Computed values

[DFT (PBEsol)] L12 Mg₃Sn: density ρ = 3.624 g/cc, average nearest-neighbour interatomic distance = 3.143 Å, lattice constant a = 4.445 Å, mean bond length between the Mg site and its 12 nearest neighbours = 3.143 Å; vs experiment: Mg3Sn (Pm-3m): a = 4.53 Å (nanostructure, aberration-corrected STEM)
[DFT (PBEsol)] Hg₃Zn₂S₃Se₂ (R3m): density ρ = 6.768 g/cc, average nearest-neighbour interatomic distance = 2.432 Å, lattice constant a = 4.089 Å, cell length c = 50.15 Å, mean bond length between the Hg site and its 4 nearest neighbours = 2.553 Å
[DFT (PBEsol)] W (P6₃/mmc): density ρ = 19.04 g/cc, average nearest-neighbour interatomic distance = 2.752 Å, lattice constant a = 2.752 Å, cell length c = 4.889 Å, mean bond length between the W site and its 12 nearest neighbours = 2.834 Å; vs experiment: W (cubic, Im-3m): density 19.3 g/cm³
[PBE+D3(BJ)] Re₂S₃Te (P3m1): density ρ = 8.860 g/cc, average nearest-neighbour interatomic distance = 2.445 Å, lattice constant a = 3.227 Å, cell length c = 12.39 Å, mean bond length between the Re site and its 6 nearest neighbours = 2.483 Å
[DFT (PBE)] Nb₃WCo₁₂ (P4/mmm): density ρ = 10.24 g/cc, average nearest-neighbour interatomic distance = 2.537 Å, lattice constant a = 7.242 Å, cell length c = 3.618 Å, mean bond length between the W site and its 12 nearest neighbours = 2.533 Å
[DFT (PBE)] Cr2SeTe (P3m1) (remark: not the ground state): density ρ = 6.471 g/cc, average nearest-neighbour interatomic distance = 2.679 Å, lattice constant a = 3.896 Å, cell length c = 6.062 Å, mean bond length between the Cr site and its 7 nearest neighbours = 2.724 Å
[DFT (PBE)] rock-salt GaAs (Fm-3m): density ρ = 6.125 g/cc, average nearest-neighbour interatomic distance = 2.696 Å, lattice constant a = 5.393 Å, mean bond length between the Ga site and its 6 nearest neighbours = 2.696 Å; vs experiment: GaAs (cubic, F-43m): density 5.32 g/cm³ (298 K)
[DFT (PBE)] antifluorite K₂O: density ρ = 2.293 g/cc, average nearest-neighbour interatomic distance = 2.808 Å, lattice constant a = 6.486 Å, mean bond length between the K site and its 3 nearest neighbours = 2.808 Å; vs experiment: density 2.32 g/cm³ (cubic, 293 K, listed as specific gravity), a = 6.436 Å (anti-fluorite, 298 K)
[DFT (PBE)] PtNi₃Ti₂Si₂ (Pm): density ρ = 8.228 g/cc, average nearest-neighbour interatomic distance = 2.447 Å, lattice constant a = 4.754 Å, lattice parameter b = 4.055 Å, cell length c = 5.507 Å, angle between the a and c axes of the conventional cell = 96.06 degrees
[DFT (PBEsol)] Co₂ZnSn (P4/mmm), magnetic moments reversed on every other (100) plane: density ρ = 9.658 g/cc, average nearest-neighbour interatomic distance = 2.550 Å
[DFT (PBEsol)] TaNb₂C₃ (P-3m1): density ρ = 10.14 g/cc, average nearest-neighbour interatomic distance = 2.217 Å, lattice constant a = 3.144 Å, cell length c = 7.705 Å, mean bond length between the C site and its 6 nearest neighbours = 2.223 Å
[DFT (LDA)] BaPbZr₂O₆ (P4/mmm): density ρ = 7.301 g/cc, average nearest-neighbour interatomic distance = 2.235 Å, lattice constant a = 4.139 Å, cell length c = 8.271 Å, mean bond length between the Zr site and its 6 nearest neighbours = 2.069 Å
[DFT (PBE)] InGaO3 (P63/mmc): density ρ = 6.429 g/cc, average nearest-neighbour interatomic distance = 2.017 Å, lattice constant a = 3.369 Å, cell length c = 12.22 Å, average first-shell bond length around the O site = 2.102 Å; vs experiment: a = 3.31, c = 12.039 Å (database record of J. Inorg. Nucl. Chem. 30)
[DFT (PBE)] InGa₂BN₄ (P3m1): density ρ = 5.861 g/cc, average nearest-neighbour interatomic distance = 1.840 Å, lattice constant a = 3.168 Å, cell length c = 10.47 Å, mean bond length between the B site and its 4 nearest neighbours = 1.799 Å
[DFT (PBEsol)] CsRbGeI₆ (F-43m): density ρ = 4.915 g/cc, average nearest-neighbour interatomic distance = 3.036 Å, lattice constant a = 11.25 Å, mean bond length between the Ge site and its 6 nearest neighbours = 2.768 Å
[DFT (PBE)] TiSnO4 (P-4m2): density ρ = 5.796 g/cc, average nearest-neighbour interatomic distance = 1.973 Å, lattice constant a = 3.487 Å, cell length c = 5.433 Å, mean bond length between the Ti site and its 4 nearest neighbours = 1.936 Å